We ran r²SCAN+D3(BJ) on demicheleite-(I) (BiSI) (Pnma, No. 62) and found that its average volume per atom is 31.1 A^3/atom. Experiment gives BiSI (Pnma) a volume of 29.62 Å³/atom (diffraction).
When C40 CrSi₂ (P6₂22, No. 180) is calculated with CHGNet 0.3.0 (machine-learned potential), the average volume per atom is 11.9 A^3/atom. As measured, CrSi2 (P6222) has a volume of 12.02 Å³/atom (diffraction).
When orthorhombic Re₂YSiC (Cmcm, No. 63) is calculated with GGA-PBE, the average volume per atom is 15.7 A^3/atom.
We ran MACE-MPA-0 (machine-learned potential) on Cs4Ba3Na5 (Amm2) (remark: doubtful: it relaxed to a cell whose proportions differ from the given one's by over 8%) and found that its average volume per atom is 68.7 A^3/atom.
We ran PET-OMAD-S (machine-learned potential) on cubic GaCd₃Pt₂ (Pn-3m, No. 224) and found that its average volume per atom is 20.4 A^3/atom.
When tetragonal NbTaLu₂O₈ (I-4m2, No. 119) is calculated with GGA-PBEsol, the average volume per atom is 14.0 A^3/atom.
We ran GGA-PBE on Mo6CoIr (Pm-3) and found that its average volume per atom is 15.1 A^3/atom.
When monoclinic GaAl₃P₃As (Cm, No. 8) is calculated with DFT-LDA, the average volume per atom is 20.6 A^3/atom.
When trigonal Al₂SrSi₂ (P-3m1, No. 164) is calculated with GGA-PBEsol, the average volume per atom is 22.2 A^3/atom.
When tetragonal TiCs₂BrCl₅ (I4mm, No. 107) is calculated with optB88-vdW, the average volume per atom is 30.2 A^3/atom.
We ran rigid-ion Morse (force field) on orthorhombic SnZr₂Sr₂BaO₉ (Cmmm, No. 65) and found that its average volume per atom is 14.2 A^3/atom.
When tetragonal GeF₂ (P4₁2₁2, No. 92) is calculated with GGA-PBE, the average volume per atom is 18.9 A^3/atom. Experimentally, GeF2 (P212121) has a volume of 16.73 Å³/atom (diffraction).